Simulation summary

r2SCAN, at 0 K, by one route gives RbSbF4 [Ama2] a spontaneous electric polarisation (Ps) of 48.7 μC/cm².
DFT (r2SCAN) predicts that trigonal Nb₂PbO₆ [P3̄, #147] has a magnetic moment of 0.00 μB per atom.
DFT-PBEsol gives Y2CrN3 [Immm] a magnetic moment of 0.00 μB per atom.
DFT (r2SCAN) gives the (110) surface of Mg6In2N [P4/mmm] an E_surf of 0.87 J m⁻².
a learned potential, on a structure that the potential relaxed and DFT didn't predicts that cubic In₃S₄ [Pm3̄m, #221] has a volume of the MLFF-optimized structure without DFT optimization of 21.31 Å³/atom, an energy of formation ΔEf from a machine-learned interatomic potential at the geometry optimized with that potential rather than DFT of -0.485 eV atom⁻¹ and a machine-learned force field energy above the hull of competing phases (MLFF-optimised geometry, not optimised by DFT) of 248 meV/atom. Experiment gives In3S4 (Fd-3m) a volume of 22.02 Å³/atom (diffraction).
r2SCAN+U predicts that cubic Ni₁₃Zn₃O₁₆ [Pm3̄n, #223] has a maximum phonon frequency ω_max at the Gamma point (no NAC) of 547 cm⁻¹, a strongest IR peak intensity normalized to the sum of all IR intensities of 92 %, an IR intensity of the strongest mode of 16668 km/mol per formula unit, a total integrated infrared absorption intensity per unit volume of 61.46 km/mol per Å³ and a ν (strongest IR line) of 371 cm⁻¹.
DFT (r2SCAN) predicts that zeta-Ti₄N₃ has a relative spread of the superconducting gap over the Fermi surface (r2SCAN, with any SOC correction) of 52 %, a clean-limit London penetration depth (r2SCAN, with any spin-orbit correction) of 66 nm, a ξ_clean (r²SCAN, incl. spin-orbit coupling correction, if any) of 124 nm, a product λ⟨ω²⟩ of EPC constant and mean square phonon frequency in r2SCAN, with any SOC correction of 942 meV² and a logarithmically averaged phonon energy ħω_log of 35.2 meV.
DFT (r2SCAN) gives the (010) orthorhombic Be₂ZnS₃ surface [Imm2, #44] an E_surf of 0.60 J m⁻².
DFT (r2SCAN) gives cubic InNiNb₆ [Pm3̄, #200] a vF of 2.90 10⁵ m/s.
r2SCAN, from the Fermi surface predicts that cubic Hg₃Mg [Pm3̄m, #221] has a mean free-carrier plasma frequency ωpl of 8.08 eV.
r2SCAN+rVV10 gives trigonal MgBi₄S₇ [P3̄m1, #164] a theoretical Eg of 1.11 eV.
r2SCAN+rVV10 gives cubic MgPo [F4̄3m, #216] an average volume per atom of 36.4 Å³/atom.